First-principles data

[HSE06//r2SCAN+rVV10] 2×1-reconstructed Si0.5Ge0.5(100) surface, one Cl per dimer atom, after 0.8 Cl per square nanometre are replaced by F, reaction Cl(surface) + HF(g) → F(surface) + HCl(g), 1.23 nm² cell (remark: r2SCAN+rVV10 missed its lab check on metals; one random arrangement of the alloy): average ΔE of reaction over the coverage range from zero to the present coverage = -0.20 eV
[harmonic transition-state theory on rev-vdW-DF2] Al(N(CH3)2)2Cl → Al(N(CH3)2)2 + Cl (all species adsorbed, Al3Ti(110), Al termination) (remark: this method missed its lab check on barriers): log10 of the forward rate coefficient in s⁻¹ at 200 °C = 8.8, log10 of the forward rate coefficient in s⁻¹ at 300 °C = 9.5, log10 of the forward rate coefficient in s⁻¹ at 400 °C = 10.1, common logarithm of the rate constant of the back reaction in s⁻¹ per site, at 300 °C and unit coverages = 11.3, log10 of the fraction of gas-phase collisions with the surface that lead to reaction at 300 °C = 0.0
[r2SCAN+rVV10] bare Rh(111), F atom (bonded to Mo; F-Mo 1.87 Å) of intact adsorbed MoF6, coverage 1.01 per nm²: vertical position with respect to the top non-H surface atom prior to adsorption = 4.0 Å
[r2SCAN+rVV10 on rescaled r2SCAN geometries] Al1 Ni3 [Pm-3m], H at a vacancy trap on the Ni sublattice, H next to 5 Ni, including the vacancy's formation, H taken from H2 gas, removed Ni referred to the pure element (remark: not checked against measurements; run without spin, though r2SCAN would give the crystal moments): heat of solution without zero-point correction = 0.98 eV, zero-point-corrected dissolution energy (zero-point term from r²SCAN) = 1.00 eV
[r2SCAN+rVV10] amorphous SiO2 with a free OH density of 1.4 nm⁻², etch step (*O)3Si(OH) + HF(g) → (*O)2SiF(OH) + *OH (HF breaking the Si-O back bond), at the Si that starts bonded to O at 1.62, O at 1.64, O at 1.64 and O at 1.66 Å, whose 1.64 Å bond breaks, 1.45 nm² cell (remark: a lower adsorbed state, with the proton already passed, may exist; one patch of a glass that a learned potential made; one site of one small amorphous model; the surface is metastable, as it has a lower form): zero-point vibrational energy (ZPVE) correction to the barrier height from the adsorbed state = -0.07 eV, zero-point energy term in the adsorption energy of the pre-reaction complex = 0.08 eV
[B2GP-PLYP-D3(BJ)//ωB97X-D3(BJ)] dissociative attachment of a free electron to TaCl5 (gas phase, products TaCl4⁻ and Cl) (remark: not checked against measurements; a ground state's spin is unsure): 0 K thermochemical limit for the reaction = 1.98 eV
[r2SCAN+rVV10] fluorinated β-Ga2O3(010), with 11.6 F per nm², ligand transfer F* + AlH(CH3)2 → H* + AlF(CH3)2, which hands H to a top Ga atom (originally bonded to 3 F and 2 O), 1.37 nm² cell (remark: the surface is metastable, as it has a lower form): q_Bader(Ga, reacting atom) at the TS = 1.83 e, q_Bader(F, reacting atom) at the TS = -0.77 e, q_Bader(Al, reacting atom) at the TS = 2.42 e, q_Bader(H, reacting atom) at the TS = -0.42 e
[ωB97M-V//r2SCAN+rVV10] amorphous HfO2 surface bearing 6.7 OH groups per nm², reaction O-H* + Hf(NMe2)4 → O-Hf(NMe2)3* + HNMe2 (Hf(NMe2)4 = tetrakis(dimethylamido)hafnium) at a full inhibitor layer of ethanethiol (bound by EtSH + OH* → C2H5S* + H2O; 3.3 per nm²), less one molecule per cell,, 1.19 nm² cell (remark: not checked against measurements; an unconfirmed saddle; one patch of a glass that a learned potential made): ETS − E(separated reactants) = -1.46 eV, ΔETS = ETS(with inhibitor) − ETS(without inhibitor), best site on each surface = 0.67 eV
[rev-vdW-DF2] dissociation of adsorbed N2O into adsorbed N2 and O on Co(0001) (remark: not checked against measurements): reaction energy relative to isolated adsorbed species, without coadsorbate interactions = -2.80 eV
[PBEsol] (001) face of silicon (2×1 structure, rest of the surface covered with H), band of the Si-C stretch of CH3 bonded to Si (mixed with the wag of SiH2 bonded to C and Ge; one mode per cell) at the reacting site after the step SiH3CH3(g) → SiH2CH3* + H* (at the two atoms of one dimer (bare Ge and bare Ge)), 2.4 nm² cell (remark: the product may have lower forms): harmonic frequency = 697 cm⁻¹
[HISS] 4H-SiC, P–vacancy complex (PC–VSi), on the hexagonal site of C and the quasi-cubic site of Si, net spin 1 μB at charge -2 and 0 μB at charge -3, in a metastable form at charge -3 (remark: the same atoms are lower as another defect; this method missed its lab check): (2-/3-) thermodynamic transition level above the valence band edge = 3.08 eV, (2-/3-) thermodynamic transition level below the conduction band edge = 0.60 eV
[transition-state theory on ωB97M-V//PBE0-D3(BJ)] gas-phase reaction Ru(MeCp)(dmpd) + NH3 → Ru(dmpd)(NH2) + MeCpH, dmpd: 2,4-dimethylpentadienyl (remark: not checked against measurements; the saddle lies below the separated products; the barrier from the reactants' complex may be much higher): log10 of the pseudo-first-order rate coefficient (s⁻¹) at 200 °C under 100 Pa of the co-reactant = -21.4, log10 of the pseudo-first-order rate coefficient (s⁻¹) at 300 °C under 100 Pa of the co-reactant = -17.4, log10 of the pseudo-first-order rate coefficient (s⁻¹) at 400 °C under 100 Pa of the co-reactant = -14.5
[PBEsol ΔSCF on r2SCAN+rVV10 geometries] bare NiSi(010), in the setting Pnma, whose b is the shortest axis, surface Ni atom (bonded to 5 Si, and to Ga of the adsorbate; 0.1 Å below the adsorbate-free surface's top heavy atom) beside reacted GaEt3 (split into C2H5Ga (on Ni) and 2 × C2H5 (on Si)), coverage 0.89 per nm² (remark: its lab check passed, but had no case like this; the thin slab distorts; the surface is metastable, as it has a lower form; its calibration, in a metal, may not carry over; other products may be lower): Fermi-referenced Ni 2p3/2 XPS binding energy calibrated to a single measured peak = 853.21 eV
[PBEsol] zinc-blende BN: a-axis length = 3.607 Å; vs lab value: a = 3.616 Å (zincblende, X-ray powder diffraction)
[DD-RSH-CAM] cubic dysprosium(III) oxide, Ge substitutional on Dy, substitutional site 8a, coordination number 6 with O ligands, mean bond length at the site 2.28 Å (remark: this method missed its lab check): q_max (stable charge states) = 1 e, lowest stable charge state q = -1 e
[r2SCAN+rVV10] Ti-doped orthorhombic Pbcn HfO2 with 3.12% of cation sites doped, stress-free, one quasi-random Hf31TiO64 cell (remark: not checked against measurements): smallest of the three pseudocubic lattice parameters = 4.891 Å, intermediate pseudocubic lattice parameter = 5.193 Å, length of the longest pseudocubic cell edge = 5.706 Å
[r2SCAN ΔSCF on r2SCAN+rVV10 geometries] clean Cu(111), C atom (bonded to O and 2 C; one of 2 alike) of intact adsorbed acetylacetone (enol), coverage 1.14 per nm² (remark: its lab check passed, but had no case like this): Fermi-referenced C 1s XPS binding energy calibrated to a single measured peak = 285.86 eV
[r2SCAN on r2SCAN+rVV10 geometries] bare RuAl(110), As atom (in AsH; bonded to H, and to 2 Ru and Al of the surface) of reacted AsH3 (split into AsH (on Al and Ru) and 2 × H (on Ru)), coverage 1.00 per nm² (remark: other products may be lower): ground-state partial charge on As from Bader analysis = 0.01 e, Bader charge of As with the core hole (hole charge included) = -0.26 e, adsorbate's uptake of Bader electrons in response to core ionisation (overstates the charge transfer) = 1.08
[r2SCAN-D4/SMD//B3LYP-D4 with 12 explicit outer waters] H3SiO4⁻ binding to [Sc(H2O)7]³⁺ in water to give [Sc(H3SiO4)(H2O)5]²⁺ with release of 2 H2O, ligand, in any protonation state: silicate (remark: the same calculation in ωB97M-V/SMD missed its lab check; the method's mean absolute error on like measurements is 1.9 log units): lg K for complex formation at 25 °C = 6.5
[HSE06] alpha-Al2O3, Y substitutional on Al (YAl), charge +1, spin 1/2, about C1 symmetry, nucleus: Al with 5 O at 1.79 to 2.00 Å, 2.34 Å from the atom with the most spin (remark: the sign means little, as η is near 1): aluminum-27 nuclear quadrupole coupling eQV_zz/h = -6.85 MHz, EFG asymmetry parameter η = 1
[RPBE ΔSCF on r2SCAN+rVV10 geometries] Ir(111) surface with a 1/4 ML (2×2) oxygen overlayer in fcc hollow sites, surface O atom (bonded to Ir, and to Si of the adsorbate; 0.8 Å above the adsorbate-free surface's top heavy atom) beside reacted SiH2 (split into SiH (on Ir and O) and H (on Ir)), coverage 0.98 per nm² (remark: its lab check passed, but had no case like this; other products may be lower): Fermi-referenced O 1s XPS binding energy calibrated to a single measured peak = 529.11 eV
[ωB97M-V//ωB97X-D3(BJ)] gaseous Ni(NH2)⁺, cation of: amidonickel: 2S+1 (ground state) = 3
[PBE0-D3(BJ)/SMD//B3LYP-D4] the aqueous cleavage of the Sn-O bond of Sn(OH)3-OSn(OH)3 (a cluster model of SnO2) by H2PO4⁻, 3 further explicit waters, etchant at 1 mol/L, a path on which the metal first binds the new group (remark: this method missed its lab check; includes the metal's uptake of water; the metal may hold too few waters; forms with a further bridge, which can be much lower, were left out): ΔG of the reactant complex vs. separated reactants (25 °C) = -50.0 kJ/mol, G(TS1) − G(separated reactants) for Sn–O formation at 25 °C = -40.0 kJ/mol, G_rel of the intermediate after coordination of a new non-water ligand to the metal and before bond cleavage (25 °C, reference: separated reactants) = -92.8 kJ/mol, ΔG(isolated reactants → transition state 2) for cleavage of the Sn–O bond at 25 °C = -54.8 kJ/mol, ΔG of the product complex vs. separated reactants (25 °C) = -65.4 kJ/mol
[RPBE ΔSCF on r2SCAN+rVV10 geometries] adsorbate-free CoSi2(111) cut to expose an intact Si-Co-Si sandwich layer, F atom (bonded to Si of the surface; one of 3 alike) of reacted SF4 (split into FS (on Co and Si) and 3 × F (on Si)), coverage 0.91 per nm² (remark: not checked against measurements; other products may be lower): shift in fluorine 1s binding energy, referred to the vacuum level by adding the adsorbate-free surface's work function, from the average for nonequivalent S-bonded F atoms in SF4 vapor = -3.84 eV